## B3InN4 (space group C2/m, #12)
r2SCAN+D3(BJ) results
mean atomic volume: 10 Å3/atom

## ZnO (space group F-43m)
PET-MAD-S 1.6 (machine-learned potential) results
mean atomic volume: 12 Å3/atom
experiment: ZnO (P63mc): volume 11.80 Å³/atom (diffraction)

## Hg3SSeTe (space group P3m1, #156), +0.8% equibiaxial strain in (0001)
revPBE results
mean atomic volume: 33 Å3/atom

## Ge2S5SbSc (space group P3m1, #156)
DFT (LDA) results
mean atomic volume: 20 Å3/atom

## Hf2S5SeTa (space group Cm, #8), +3% equibiaxial strain in (001)
PBE+D3(BJ) results
mean atomic volume: 22 Å3/atom

## Zr4Cr3N7 (space group C2/m), -2% uniaxial strain along [100]
MACE-MPA-0 (machine-learned potential) results
mean atomic volume: 11 Å3/atom

## Ag5CuSn2 (space group Pmm2), -2% biaxial strain in the (100) plane
PET-OMAD-S (machine-learned potential) results
mean atomic volume: 17 Å3/atom

## C3Hf2NZr2 (space group R3m, #160), ε_[0001] = +1.5%, uniaxial
MACE-MPA-0 (machine-learned potential) results
mean atomic volume: 13 Å3/atom